Calculated properties

| Compound | Space group | Case | Method | Remark | Result | experimental value |
|---|---|---|---|---|---|---|
| Li5NI2 | Immm | - | PBEsol | doubtful | electron effective mass 0.43 electron masses | - |
| Ca2SCl2 | R-3m | - | rev-vdW-DF2 | without LO-TO splitting | highest zone-center phonon 290 cm⁻¹ | - |
| Zr4PdPt3Ge4 | P-43m | - | r²SCAN | - | computed smallest direct gap 1.084 eV | - |
| Zn2TeSe | Cm | - | Stillinger-Weber (force field) | - | volume 33 Å³ per atom | - |
| Sc3In2N5 | I4/mmm | - | PBEsol | - | electron effective mass 0.28 electron masses | - |
| Ta5Nb3Se4 | I4mm | - | PET-OMAD-S (machine-learned potential) | doubtful: it includes the strain energy of another functional's geometry | formation energy -0.6 eV per atom | - |
| CuAgAl2C2O2Cl8 | P1 | +0.75% uniaxial strain along [010] | vdW-DF3-opt2 | - | computed smallest direct gap 3.600 eV | - |
| HfV2Si6 | C222 | - | PET-OMat-S (machine-learned potential) | - | bulk modulus 160 GPa | - |
| Sc2TiSe4 | Cmmm | - | PET-OMat-S (machine-learned potential) | - | lowest optical phonon at the zone centre (negative if imaginary) 75.06 cm⁻¹ | - |
| Zr2GeC | R3m | - | HISS | without LO-TO splitting | highest zone-center phonon 595 cm⁻¹ | - |
| Cu4SnSiS6 | Cm | - | HSE06 | - | formation energy -0.5 eV per atom | - |
| ZrRuCuZn | Pmmm | - | SevenNet-l3i5 (machine-learned potential) | doubtful: it relaxed to a cell whose proportions differ from the given one's by over 8% | formation energy -0.2 eV per atom | - |
| Cu3AsS4 | P-43m | +1% biaxial strain in the (111) plane | r²SCAN | - | volume 18 Å³ per atom | unstrained Cu3AsS4 (Pmn21): volume = 18.37 Å³/atom (diffraction) |
| Cu4Si | I4/m | - | HSE06 | without LO-TO splitting | highest zone-center phonon 260 cm⁻¹ | - |
| Ti2Pt2InSb | I-42d | - | PET-MAD-S 1.6+D3(BJ) (machine-learned potential) | - | elastic constant C44 59.01 GPa; Poisson's ratio (Hill average) 0.328; longitudinal speed of sound in a polycrystal 4.486 km/s; transverse speed of sound in a polycrystal 2.269 km/s; elastic Debye temperature 281.5 K | - |
| Fr2CuAgTiSe4 | C222 | - | r2SCAN+D3(BJ)-ATM | - | static dielectric constant 9 | - |